DFT results

FeCo<sub>2</sub>CSn (P4/mmm)
functional: DFT-r2SCAN
remark: doubtful: it includes the strain energy of another functional's geometry
formation enthalpy: 0.15 eV atom⁻¹

lead hafnium oxide (P4mm)
functional: DFT-PBEsol
formation enthalpy: -2.65 eV atom⁻¹

cubic perovskite cesium cadmium trichloride
functional: PBEsol+D3(BJ)
remark: doubtful: it includes the strain energy of another functional's geometry
formation enthalpy: -1.63 eV atom⁻¹
lab value: CsCdCl3 (6-layer polytype, P63/mmc): formation enthalpy = -873 kJ/mol (powder, 298.1 K, solution calorimetry)

TaWC2 (P3m1)
functional: PET-OMat-S (machine-learned potential)
formation enthalpy: 0.23 eV atom⁻¹

ZrTiTa<sub>2</sub>Si<sub>3</sub>Ge (Pm), 1/1 superlattice
functional: optB88-vdW
remark: doubtful: it includes the strain energy of another functional's geometry
formation enthalpy: -0.28 eV atom⁻¹

LaScAl<sub>2</sub>O<sub>6</sub> (P4/mmm), 2/2 superlattice
functional: DFT-PBEsol
formation enthalpy: -3.21 eV atom⁻¹

ordered MnSb<sub>0.5</sub>As<sub>0.5</sub> (P-3m1), 2/2 superlattice
functional: MACE-MPA-0 (machine-learned potential)
formation enthalpy: -0.16 eV atom⁻¹

Bi<sub>2</sub>AlRuO<sub>6</sub> (R3), 2/2 superlattice
functional: DFT-r2SCAN
formation enthalpy: -1.68 eV atom⁻¹